HfZr₂ (P6/mmm), biaxially strained by -1% in the (0001) plane
functional: PBEsol
lowest zone-centre optic mode frequency (negative when imaginary): 84.11 1/cm

ordered Cs₀.₅K₀.₅BeBr₃ (Cm), (100) in-plane biaxial strain of +1.5%, no out-of-plane cell relaxation
functional: PBEsol
elastic strain energy: 1.512 meV atom⁻¹
avg. in-plane stress (+ = tension): 0.483 GPa

ordered Ru₂ZnSn₀.₅Ge₀.₅ (P4/mmm)
functional: SevenNet-l3i5 (machine-learned potential)
bulk modulus B0: 192 GPa

SiTaTi (P4/nmm)
functional: PET-OMAD-S (machine-learned potential)
remark: doubtful: the cell is unstable against strain in DFT
C11: 164.5 GPa
C12: 188.0 GPa
C13: 86.76 GPa
C33: 322.7 GPa
C44: 61.10 GPa

Na3MoO3F3 (R3)
functional: LDA
V/N: 12 A^3/atom
lab value: volume 13.31 Å³/atom (diffraction)

In6PSb5 (C222), +6.75% shear strain between [100] and [010]
functional: PBEsol
lowest zone-centre optic mode frequency (negative when imaginary): 35.99 1/cm

CuTiZr₂ (P4/mmm)
functional: LDA
ΔEf: -0.1 eV/atom

SeSn₃Te₅Zn₃ (Cm)
functional: r2SCAN+rVV10
mean distance d_avg of the 4 nearest atoms from the Sn site: 2.867 Å

ordered ZnSe₀.₂₅S₀.₅Te₀.₂₅ (Cm)
functional: PET-MAD-S 1.6 (machine-learned potential)
isotropic aggregate VS: 2.444 km/s
θD from the mean sound velocity: 287.5 K

SiW (P4/nmm), +2% [100] uniaxial strain, lateral dimensions fixed
functional: PBEsol
calculated band gap: 0.0 eV

AlFe₂Si (P4/mmm)
functional: PBEsol
remark: without LO-TO splitting
highest-frequency Γ mode without LO–TO splitting: 386 1/cm

LuO₈TaTi₂ (I-4m2)
functional: PET-OMat-S+D3(BJ) (machine-learned potential)
lowest zone-centre optic mode frequency (negative when imaginary): 103.2 1/cm
lattice thermal conductivity at 300 K, averaged over x, y and z: 2.794 W/(m·K)
phonon thermal conductivity κph in the plane normal to c at 300 K: 2.508 W/(m·K)
c-axis component of the lattice thermal conductivity tensor at 300 K: 3.368 W/(m·K)
κl,avg (300 K, no isotope scattering): 2.796 W/(m·K)

C₂CuSnZr₄ (P-6m2)
functional: r2SCAN
V/N: 17 A^3/atom

CHfNTa (Pmma), at the lattice parameters of HfZrCN
functional: PBEsol
average DOS within approximately ±0.2 eV of the Fermi level: 0.282 states/eV per atom

Al₃CN₃Si (Pm)
functional: SCAN+rVV10
ΔEf: -1.3 eV/atom

Ti2CGe (R3m)
functional: PBEsol
V/N: 13 A^3/atom

cubic Laves phase SrPd2 (Fd-3m)
functional: MS-PBEl
average DOS within approximately ±0.2 eV of the Fermi level: 0.468 states/eV per atom

AgCdLaP₂ (P3m1)
functional: SCAN+rVV10
directionally averaged hole effective mass (harmonic mean): 0.268 m_0

AgCu₃Ge₂Se₂Te₄ (P1)
functional: PET-OMat-S (machine-learned potential)
ΔEf: -0.1 eV/atom

AuPS₂ (Pm)
functional: PET-MAD-S 1.6+D3(BJ) (machine-learned potential)
V/N: 22 A^3/atom

AgCdLa₄Mg₆ (Fmm2)
functional: PBEsol
θD from the mean sound velocity: 236.9 K

BrS₂Sb₂ScSe₂ (C2/m), uniaxial strain ε = +2% along [010]
functional: HSE06+D3(BJ)
lowest zone-centre optic mode frequency (negative when imaginary): 50.46 1/cm

BaBiFZn (P4/nmm)
functional: r2SCAN
V/N: 25 A^3/atom

ordered YHf₀.₅Ti₀.₅NO₂ (C2)
functional: PBEsol+DMFT
calculated band gap: 2.9 eV

MgOSc₂Y (P4/mmm)
functional: HSEsol
calculated band gap: 0.0 eV

Al2B4As5P (Cm)
functional: HSE06
mean As–neighbor distance (3 nearest neighbors): 2.177 Å
mean P–neighbor distance (3 nearest neighbors): 2.048 Å

ordered In₀.₂Ga₀.₄Al₀.₄Sb (I-4m2)
functional: HSE06
calculated direct gap Eg,dir: 0.966 eV

AlIrMgTi (F-43m)
functional: r2SCAN
remark: without LO-TO splitting
highest-frequency Γ mode without LO–TO splitting: 372 1/cm

AsBeNa (P-6m2)
functional: MACE-MPA-0 (machine-learned potential)
lowest zone-centre optic mode frequency (negative when imaginary): 130.3 1/cm

Mg₂N₃P (Cmc2₁)
functional: PBEsol
remark: without LO-TO splitting
highest-frequency Γ mode without LO–TO splitting: 985 1/cm

Hf2Sn2PtS10 (P-3m1)
functional: r2SCAN+rVV10
ΔEf: -1.1 eV/atom

CaCuMgSi2 (I-4m2)
functional: PBEsol
C33: 170.9 GPa
C44: 57.16 GPa
ν (Hill average): 0.221
polycrystalline longitudinal elastic wave velocity vl: 6.480 km/s
isotropic aggregate VS: 3.876 km/s
θD from the mean sound velocity: 487.4 K